{"formula": "HfZrTiO6", "sg": "I4mm", "xc": "MACE-MPA-0 (machine-learned potential)", "atomic volume [Å3/atom]": 10.6}
{"formula": "Sr2IrPt3Al4", "sg": "P-4m2", "xc": "r2SCAN+SOC", "atomic volume [Å3/atom]": 19.3}
{"formula": "InGaSSe2", "sg": "P3m1", "xc": "rev-vdW-DF2", "atomic volume [Å3/atom]": 23.2}
{"formula": "AgMnS2", "sg": "P6_3/mmc", "xc": "r²SCAN", "remark": "doubtful: it relaxed to a cell whose proportions differ from the given one's by over 8%", "atomic volume [Å3/atom]": 20.2}
{"formula": "Pd2Ga3", "sg": "P63/mmc", "xc": "GGA-PBEsol", "atomic volume [Å3/atom]": 16.8}
{"formula": "Au8SiGe3S12", "sg": "P1", "xc": "GGA-PBEsol", "atomic volume [Å3/atom]": 22.9}
{"formula": "K2PdH6", "sg": "Fm-3m", "xc": "SOGGA", "atomic volume [Å3/atom]": 14.5}
{"formula": "CZTS", "sg": "Pm", "xc": "PET-OMat-S+D3(BJ) (machine-learned potential)", "atomic volume [Å3/atom]": 19.6, "measured": "Cu2ZnSnS4 (I-4): volume = 20.02 Å³/atom (293 K, diffraction)"}